DFT results

According to DFT (PBEsol), BeTe in F-43m (at 2 GPa) (remark: without LO-TO splitting) has a highest phonon wavenumber at q = 0 (without LO–TO splitting) of 497 cm^-1. As measured, BeTe (F-43m) has a highest zone-centre phonon of 461 cm⁻¹ (film, Raman scattering).

At the PET-OMat-S (machine-learned potential) level, RuNbN in P4/nmm (remark: without LO-TO splitting) shows a highest phonon wavenumber at q = 0 (without LO–TO splitting) of 510 cm^-1.

According to DFT (PBEsol), Ru2CuAl in I-4m2 (remark: without LO-TO splitting) has a highest phonon wavenumber at q = 0 (without LO–TO splitting) of 303 cm^-1.

According to DFT (PBEsol), Zr2VN3 in P-3m1 (remark: doubtful; without LO-TO splitting) has a highest phonon wavenumber at q = 0 (without LO–TO splitting) of 564 cm^-1.

At the DFT-LDA level, NaHF2 in R-3m (pressurized to 4 GPa) (remark: without LO-TO splitting) shows a highest phonon wavenumber at q = 0 (without LO–TO splitting) of 1948 cm^-1. Measurements on NaHF2 (R-3m) at ambient pressure find a highest zone-centre phonon of 1500 cm⁻¹ (A2u, HF2 asymmetric stretch, broad band, vibrational and neutron spectroscopy).

At the DFT (PBEsol) level, In2PAs in I-42d (remark: without LO-TO splitting) shows a highest phonon wavenumber at q = 0 (without LO–TO splitting) of 315 cm^-1.

According to DFT (PBE), B2 CoAl in Pm-3m (+2.25% strain along the [110] axis, no transverse cell relaxation) (remark: without LO-TO splitting) has a highest phonon wavenumber at q = 0 (without LO–TO splitting) of 333 cm^-1.

According to DFT (PBEsol), ScCu2Si2 in I4/mmm (remark: without LO-TO splitting) has a highest phonon wavenumber at q = 0 (without LO–TO splitting) of 521 cm^-1.